{"formula": "BiSbSeTe2", "sg": "R3m", "case": "sheet, 3 layers", "xc": "PBE+D3", "remark": "doubtful", "IP [eV]": 4.98}
{"formula": "InAl2P2As", "sg": "Imm2", "case": "(100) surface, 8.0 Å film", "xc": "PBEsol", "IP [eV]": 5.44}
{"formula": "InGaSe2", "sg": "R3m", "case": "two-dimensional crystal, 3-layer", "xc": "PBE+D3(BJ)", "remark": "doubtful", "IP [eV]": 5.12}
{"formula": "wurtzite ZnS", "sg": "P63mc", "case": "(11-20) surface, 7.7 Å film", "xc": "PBE+D3", "IP [eV]": 6.28, "expt.": "ZnS (phase not stated): ionisation energy 7.5 eV"}
{"formula": "AlAs", "case": "(110)-oriented surface, 10.0 Å thick film", "xc": "PBE+D3", "IP [eV]": 5.23, "expt.": "AlAs (F-43m): ionisation energy 6 eV"}
{"formula": "Mo4GaS8", "sg": "F-43m", "case": "(001)-oriented surface, 9.7 Å thick film", "xc": "r²SCAN+D3(BJ)-ATM", "remark": "doubtful", "IP [eV]": 5.25}
{"formula": "Ge2SSe", "sg": "Pm", "case": "sheet, 2 layers", "xc": "HSE06@PBE", "remark": "doubtful", "IP [eV]": 5.06, "expt.": "Ge2SSe (alloy, Pnma): ionisation energy 5.6 eV (XPS)"}
{"formula": "GeSi3", "sg": "Pmma", "case": "(110)-oriented surface, hydrogen-terminated film, 6.9 Å thick", "xc": "optB88-vdW", "IP [eV]": 5.64}
{"formula": "Bi3SbSeTe5", "case": "neutral Te vacancy (site 5 of 5) in a sheet, 20-atom cell", "xc": "r2SCAN", "remark": "doubtful", "IP [eV]": 5.12}
{"formula": "Sc2InN3", "case": "slab cut parallel to the (001) plane, parent-cubic {110} orientation, thickness of about 10 Å, with replacement of the outermost scandium by aluminum", "xc": "revPBE", "IP [eV]": 4.62}
{"formula": "CuInSSe", "sg": "R3m", "case": "(11-20)-oriented surface, 4.0 Å thick film", "xc": "PBE", "IP [eV]": 5.45}
{"formula": "GaAl2AsSb2", "sg": "Imm2", "case": "(010)-oriented surface, 6.4 Å thick film", "xc": "PBEsol", "IP [eV]": 4.87}
{"formula": "HfSSe", "sg": "P3m1", "case": "two-dimensional crystal, 3-layer", "xc": "HSE06@PBE", "remark": "doubtful", "IP [eV]": 6.17}
{"formula": "orthorhombic tridymite (SiO2)", "sg": "C2221", "case": "(110)-oriented surface, 13.0 Å thick film", "xc": "PBEsol", "IP [eV]": 6.97, "expt.": "SiO2 (amorphous): ionisation energy 9.4 eV"}
{"formula": "GaSb", "case": "(110)-oriented surface, 17.3 Å thick film", "xc": "PBEsol", "IP [eV]": 4.49, "expt.": "ionisation energy 4.91 eV ((110) face)"}
{"formula": "HfZrSe4", "case": "two-dimensional crystal", "xc": "HSE06", "IP [eV]": 5.99}
{"formula": "Cd2AsBr", "sg": "P3m1", "case": "(11-20)-oriented surface, 4.4 Å thick film", "xc": "PBEsol", "IP [eV]": 5.59}
{"formula": "SrCaTe2", "sg": "P4/mmm", "case": "(110)-oriented surface, 12.9 Å thick film", "xc": "LDA", "IP [eV]": 4.80}
{"formula": "CdMnTe2", "sg": "Pmn21", "case": "(100)-oriented surface, 4.6 Å thick film", "xc": "PBE", "remark": "not the ground state", "IP [eV]": 5.01}
{"formula": "epsilon-GaSe", "case": "two-dimensional crystal, 3-layer", "xc": "HSE06@PBE", "IP [eV]": 5.67, "expt.": "GaSe (P-6m2): ionisation energy 5.4 eV (ultraviolet photoemission in ultrahigh vacuum)"}
{"formula": "alpha-GeSe", "case": "two-dimensional crystal, number of layers: 1", "xc": "rSCAN", "IP [eV]": 4.69, "expt.": "GeSe (orthorhombic (GeS-type, Pnma)): ionisation energy 5.47 eV (photoemission)"}
{"formula": "zinc-blende ScN", "sg": "F-43m", "case": "(110)-oriented surface, 10.3 Å thick film", "xc": "PBE", "IP [eV]": 3.59}
{"formula": "InGaSeTe", "case": "neutral Se-on-Te antisite in a sheet, 36-atom cell", "xc": "PBE+D3(BJ)", "remark": "doubtful", "IP [eV]": 4.99}
{"formula": "Al3PAs2", "sg": "I-4m2", "case": "(100)-oriented surface, 3.9 Å thick film", "xc": "LDA", "IP [eV]": 5.88}
{"formula": "Ge3Si", "sg": "P3m1", "case": "(11-20)-oriented surface, hydrogen-terminated film, 6.0 Å thick", "xc": "HSE06", "IP [eV]": 5.47}
{"formula": "Cd2Zn3S3Se2", "sg": "R3m", "case": "(11-20) surface, 8.0 Å film", "xc": "revTPSS", "IP [eV]": 6.03}
{"formula": "MgZnTe2", "sg": "P3m1", "case": "(11-20)-oriented surface, 6.6 Å thick film", "xc": "HSE06@PBE", "IP [eV]": 6.07}
{"formula": "hexagonal Na3Bi", "sg": "P63/mmc", "case": "(0001)-oriented surface, 14.4 Å thick film", "xc": "LDA", "IP [eV]": 3.01}
{"formula": "InGaPAs", "sg": "P3m1", "case": "(11-20) surface, 8.3 Å film", "xc": "PBE+D3", "IP [eV]": 5.28}
{"formula": "CdZn4Se5", "sg": "I-4m2", "case": "(100)-oriented surface, 8.2 Å thick film", "xc": "LDA", "IP [eV]": 5.85}
{"formula": "CdHgTe2", "sg": "P3m1", "case": "(11-20)-oriented surface, 4.6 Å thick film", "xc": "PBEsol", "IP [eV]": 5.36}
{"formula": "baddeleyite (ZrO2)", "case": "(010)-oriented surface, 10.5 Å thick film", "xc": "PBE", "IP [eV]": 3.64}